Simulation summary

Al3PAs2 (No. 44) by PBE -> average volume per atom 22.6 Å^3/atom
BiVO4 (bismuth vanadium oxide) (No. 10) by PBE -> average volume per atom 13.3 Å^3/atom [lab value: BiVO4 (Pbcn): volume = 13.44 Å³/atom (diffraction)]
Cu2SnO4 (copper tin oxide) (No. 227) by PBEsol -> average volume per atom 11.3 Å^3/atom
Cd2SeTe (P3m1) by Stillinger-Weber (force field) -> average volume per atom 30.7 Å^3/atom
CsNiGaF6 (Imma) by PBE+U -> average volume per atom 15.8 Å^3/atom
SnLa2TiO6 (tin lanthanum titanium oxide) (No. 148) by SevenNet-l3i5 (machine-learned potential) -> average volume per atom 14.6 Å^3/atom
Cd2SbCl (No. 156) by PET-OMat-S (machine-learned potential) -> average volume per atom 34.9 Å^3/atom
LiAg3Cl4 (lithium silver chloride) (No. 215) by optB88-vdW -> average volume per atom 25.7 Å^3/atom
Mo3Ru5 (Pmm2), +1.5% biaxial strain in the (001) plane by PBE -> average volume per atom 14.8 Å^3/atom
ThRh2Si2 (thorium rhodium silicide) (No. 139) by PBEsol -> average volume per atom 16.7 Å^3/atom
ordered RuGe0.25Si0.75 (No. 146) by PBE -> average volume per atom 13.6 Å^3/atom
Cu3Au-type Ni3Mn, -0.5% (111) biaxial strain by PET-OMat-S (machine-learned potential) -> average volume per atom 11.2 Å^3/atom [lab value: unstrained Ni3Mn (Pm-3m): volume = 11.60 Å³/atom (diffraction)]
Al-Nb-Mo compound AlNbMo2 (No. 225) by PBE -> average volume per atom 16.1 Å^3/atom
ordered Cs0.5Rb0.5Cl (No. 123) by PET-MAD-S 1.6 (machine-learned potential) -> average volume per atom 33.0 Å^3/atom
CdCaAsI (No. 25) by MACE-MPA-0 (machine-learned potential) -> average volume per atom 38.4 Å^3/atom
ordered Ge0.5Si0.5O2 (No. 65), +0.75% (001) biaxial strain by rigid-ion Morse (force field) -> average volume per atom 9.0 Å^3/atom